Calculated properties

At the GLLB-SC level, TlAsF6 in R-3 shows a calculated band gap of 6.58 eV.
At the GW (G0W0 from PBE) level, ScSbSe2Te in R3m, #160 shows a calculated band gap of 0.80 eV.
According to r²SCAN, SnSe in P63/mmc, #194 has a calculated band gap of 0.00 eV. In experiments on SnSe (orthorhombic distorted rocksalt), the band gap is 0.9 eV.
According to GGA-PBEsol, YAl7N8 in P4/mmm (at 4.5 GPa) has a calculated band gap of 0.15 eV.
According to DFT-LDA, MoReS2Te2 in P-6m2 (at 6 GPa) has a calculated band gap of 0.00 eV.
At the HSE06@PBE level, Ga2S3 in Imm2 shows a calculated band gap of 2.70 eV. Experiment gives Ga2S3 (Cc) a band gap of 3.2 eV.
According to HSE06@PBE, cubic PbHfO3 in Pm-3m, #221 (under 4 GPa pressure) has a calculated band gap of 3.52 eV. As measured, PbHfO3 (perovskite, Pbam) at ambient pressure has a band gap of 3.4 eV (optical measurement).
According to TASK, cubic SrTiO3 in Pm-3m, #221 has a calculated band gap of 2.61 eV. In the lab, it shows a band gap of 3.2 eV (298 K).